DFT results

* RbFeTe2 (C2/c), lattice parameters set to KFeTe2 values: MS2 calculated smallest direct gap 0.702 eV
* anti-CdCl2-type Cs2O (R-3m): r2SCAN meta-GGA calculated smallest direct gap 1.835 eV [expt.: smallest direct gap = 2.2 eV (powder, 4.2 K, optical absorption)]
* MgSnN2 (R3m): HSE06 hybrid DFT calculated smallest direct gap 0.733 eV [expt.: MgSnN2 (alloy, Fm-3m): band gap = 2.3 eV]
* In5GaN6 (P3m1), +1% uniaxial strain along [0001]: HSE06 hybrid DFT calculated smallest direct gap 0.678 eV
* niobium(V) oxide (Pmm2): HSE06@PBE calculated smallest direct gap 3.954 eV [expt.: Nb2O5 (orthorhombic, Pbam): band gap = 3.5 eV]
* zinc-blende GaSb (F-43m): B3LYP calculated smallest direct gap 0.891 eV [expt.: band gap = 0.81 eV (zincblende, 4 K)]
* ordered AlP0.875As0.125 (Cm), biaxial ε_∥ = +1%, (010) plane: HSE06@PBE calculated smallest direct gap 1.190 eV
* In6P5As (Cm), -2% uniaxial strain along [001]: HSE06@PBE calculated smallest direct gap 1.139 eV
* magnesium germanium nitride (R3m), biaxial ε_∥ = +1%, (0001) plane: DFT (PBE) (remark: doubtful: the gap is so narrow that the bands may be crossed or inverted) calculated smallest direct gap 0.027 eV [expt.: MgGeN2 (Pna21): band gap = 4.28 eV (film, optical transmittance)]
* alpha-LiFeO2-type lithium indium oxide: SCAN calculated smallest direct gap 3.127 eV
* ordered Hf0.5Zr0.25Ti0.25O2 (Cm), under 2 GPa: HSE06 hybrid DFT calculated smallest direct gap 4.670 eV
* yttrium orthoaluminate (R-3c), biaxial ε_∥ = +1%, (0001) plane: TASK calculated smallest direct gap 6.473 eV
* ordered Mg0.5Zn0.5S0.5Se0.5 (P3m1), biaxial ε_∥ = +2.4%, (0001) plane: GW (G₀W₀@PBE) calculated smallest direct gap 3.180 eV
* zinc chloride, isolated sheet, both in-plane lattice constants changed by -2%: revPBE calculated smallest direct gap 4.695 eV
* Sn3S5Se (P3m1), biaxial ε_∥ = -0.75%, (0001) plane: DFT-LDA calculated smallest direct gap 1.197 eV
* zinc blende aluminum phosphide (F-43m): DFT (PBE) calculated smallest direct gap 3.094 eV [expt.: smallest direct gap = 3.6 eV (298 K)]